formula	symmetry	functional	result	expt.
Ba3MgZn7	Cmcm	r2SCAN meta-GGA	Drude plasma energy ħΩ_p 2.79 eV; Fermi velocity v$_F$ (rms) 3.14 ×10⁵ m/s; product of resistivity and mean free path 23.4 ×10⁻¹⁶ Ω m²; ħω_p,min 2.01 eV; largest principal plasma frequency 3.83 eV; ρλ product along the best axis 13.6 ×10⁻¹⁶ Ω m²	-
Bi2CuNbO6	P21/c	r2SCAN meta-GGA	Cu quadrupolar coupling magnitude 62.1 MHz; Cu NQR frequency ν$_{NQR}$ (highest line) 31.8 MHz; niobium electric field gradient (V$_{zz}$) 4.82 ×10²¹ V/m²; Nb-site field-gradient asymmetry parameter 1; Nb quadrupolar coupling magnitude 37.3 MHz; Nb NQR frequency ν$_{NQR}$ (highest line) 5.68 MHz	-
Pr2Pd2In	P4/mbm	r2SCAN meta-GGA	resistivity–mean free path product along the worst axis 19.8 ×10⁻¹⁶ Ω m²	-
C34H35N3O2	P1	r²SCAN+rVV10	mean C Bader volume 9.9 Å3; mean H Bader volume 6.5 Å3; mean O Bader volume 18.3 Å3; mean N Bader volume 12.1 Å3	-
Ag$_2$AlMgSr	I-4m2, No. 119	r2SCAN meta-GGA	spectral width of the indefinite-permittivity range 0.00 eV; mean imaginary part of the interband dielectric function from 800 to 2500 nm 37	-
NO$_2$SrTa	Pmc2$_1$, No. 26	r²SCAN+SOC	r2SCAN+SOC band gap 1.52 eV	NO2SrTa (tetragonal perovskite, I4/mcm): band gap = 2.1 eV (powder, diffuse reflectance)
Na$_6$P$_4$S$_{16}$Sr$_3$	R3m, No. 160	r2SCAN meta-GGA	P 3p orbital occupancy per atom 2.8; S 3p orbital occupancy per atom 4.9; normalized first moment of the occupied S 3p projected density of states about the VBM -2.01 eV	-
TaMoMn4	F-43m	r2SCAN meta-GGA	mean Ta Bader volume 16.1 Å3; mean Mo Bader volume 17.6 Å3; mean Mn Bader volume 12.7 Å3	-
Ca$_3$Ga$_4$Si$_2$	C2/m, No. 12	r2SCAN meta-GGA	reflectance at 450 nm 51 %; reflectance at 550 nm 47 %; reflectance at 633 nm 47 %; reflectance at 650 nm 47 %	-
Mg$_3$Rh$_2$Y$_2$	C2/m, No. 12	r2SCAN meta-GGA	mean atomic volume 21.4 A^3/atom	-
Cu$_3$Te$_4$	C2/m, No. 12	r²SCAN+rVV10	copper 3d density of states at the Fermi energy per eV per copper atom 0.17; tellurium 5s density of states at the Fermi energy per eV per tellurium atom 0.018; tellurium 5p density of states at the Fermi energy per eV per tellurium atom 0.54	-
Ag$_4$Lu	I4/m, No. 87	r2SCAN meta-GGA	Im ε$_{inter}$ at ħω = 3 eV 10; Im ε$_{inter}$ at ħω = 5 eV 4.4	-
Y2PtGa2	C2/m	r2SCAN meta-GGA	Y 4d orbital occupancy per atom 1.9; centroid of the occupied Y 4d PDOS (E$_F$ = 0) -2.14 eV; Pt 5d orbital occupancy per atom 8.9; centroid of the occupied Pt 5d PDOS (E$_F$ = 0) -3.54 eV; Ga 4s orbital occupancy per atom 1.2; centroid of the occupied Ga 4s PDOS (E$_F$ = 0) -6.43 eV	-
ZrCoAu	Cmcm	r2SCAN meta-GGA	maximum local spin magnetic moment μ$_{spin}$ within a sphere 1.31 μ_B	-
CuIn$_3$La$_3$Pd$_2$	P-62m, No. 189	r2SCAN meta-GGA	mean La Bader volume 22.9 Å3; mean Pd Bader volume 25.9 Å3; mean Cu Bader volume 18.3 Å3; mean In Bader volume 25.3 Å3	-
Al$_3$Ni$_2$RhZr$_3$	P-62m, No. 189	r2SCAN meta-GGA	ΔH$_f$ -0.74 eV/atom	-
C$_{15}$HClF$_{10}$N$_2$O$_2$	Cmc2$_1$, No. 36	r²SCAN+rVV10	ΔH$_f$ -0.70 eV/atom	-
AuLa$_2$O$_2$	I4/mmm, No. 139	r2SCAN meta-GGA	DOS at the Fermi level 0.28 per eV per atom	-
O$_4$SiTi	F-43m, No. 216	r²SCAN shifted to the HSE06 gap	RI (long-wavelength limit) 1.55; electronic contribution to the dielectric constant 2.40; real part of the complex refractive index at 589 nm 1.57; Abbe coefficient 33; direct-transition absorption onset at α = 1 × 10⁴ cm⁻¹ 6.10 eV; theoretical absorption edge offset above E$_g$ 0.24 eV	-
CaMnO$_6$SrW	F-43m, No. 216	r²SCAN+U	theoretical energy gap 1.71 eV	-
Se$_3$Sn$_2$Sr	Pmc2$_1$, No. 26	r²SCAN+rVV10	electron effective mass m$_e$* along the a direction 0.19 m₀; electron effective mass along c 0.19 m₀; b-axis electron effective mass 0.36 m₀	-
GaNiTa$_4$	I422, No. 97	r2SCAN meta-GGA	CIELAB lightness L* 76; a* 2; b* 1; colour coordinate C* (CIELAB) 3	-
VRhB3	Cmcm	r2SCAN meta-GGA	Im ε$_{inter}$ at ħω = 3 eV 17; Im ε$_{inter}$ at ħω = 5 eV 9.3	-
Y2InAlC	P4/mmm	r2SCAN meta-GGA	spectral width of the indefinite-permittivity range 0.00 eV; mean imaginary part of the interband dielectric function from 800 to 2500 nm 26	-